Computed values

Task: estimate the DFT (PBEsol) result for GaZnZr$_4$ (No. 97).
Answer: density of states N(E) averaged over approximately E$_F$ ± 0.2 eV 0.824 states/eV per atom, isotropically averaged Drude plasma energy 3.010 eV, intraband plasma frequency ω$_p$ (E ∥ ab) 2.459 eV, Drude plasma energy ħω_p along the c axis 3.884 eV, ρ$_{0λ}$ averaged over transport directions 18.79 10⁻¹⁶ Ω m² and basal-plane ρλ 26.55 10⁻¹⁶ Ω m²

Task: estimate the DFT (PBEsol) result for La2PtAg (P4/mmm).
Answer: K$_0$ 73 GPa

Q: What does rVV10 give for Sb$_4$Te$_4$SeS (No. 10)?
A: The formation energy from the elements is -0.20 eV/atom.

Q: What does AM05 give for Cs$_2$SeF$_4$Cl$_2$ (No. 87) (remark: doubtful)?
A: The harmonic average of the effective mass of holes over crystal directions is 3.804 mₑ.

Task: estimate the SevenNet-l3i5 (machine-learned potential) result for NiCo$_2$Si$_6$ (No. 164).
Answer: mean atomic volume 12.9 Å³ per atom

Task: estimate the rVV10 result for PtTe (No. 166) (uniaxial strain ε = -1.2% along [1-100]).
Answer: mean atomic volume 24.4 Å³ per atom
When unstrained PtTe (R-3m) is measured, the volume is 22.65 Å³/atom (diffraction).

Task: estimate the PBE0 result for ordered In$_{0.5}$Ga$_{0.5}$Sb (No. 115) (superlattice, 2/2 stacking).
Answer: computed energy gap 1.02 eV
Experimentally, In0.5Ga0.5Sb (alloy, F-43m) has a band gap of 0.43 eV.

Q: What does DFT (PBEsol) give for In$_2$CaO$_4$ (No. 227) (same cell size and shape as CaY$_2$O$_4$)?
A: The computed lowest direct band-gap energy E$_{dir}$ is 1.674 eV.
Experiment gives unstrained In2CaO4 (orthorhombic, Pnma) a band gap of 3.88 eV (powder, diffuse reflectance).

Q: What does r²SCAN+D3(BJ) give for SnHf$_2$SSe$_5$ (No. 8) (uniaxial strain ε = +3% along [010])?
A: The strain energy is 7.127 meV atom⁻¹ and the uniaxial tensile stress (negative in compression) is 2.934 GPa.

Task: estimate the r2SCAN meta-GGA result for SnNa$_2$TeO$_6$ (No. 146) (uniaxial strain ε = +2% along [0001]).
Answer: lowest zone-centre optic mode frequency (negative when imaginary) 142.9 cm⁻¹, orientationally averaged electronic relative permittivity ε$_r$,∞ 3.062, n$_{avg}$ (long-wavelength limit, mean over directions) 1.750 and refractive index difference n$_e$ − n$_o$ -0.196

Task: estimate the PET-OMAD-S (machine-learned potential) result for LiCsS (No. 129).
Answer: formation energy from the elements -1.24 eV/atom

Q: What does HSE06 hybrid DFT give for AuNiZr$_2$ (No. 99)?
A: The density of states N(E) averaged over approximately E$_F$ ± 0.2 eV is 0.471 states/eV per atom and the ⟨v$_F$⟩ is 5.124 10⁵ m/s.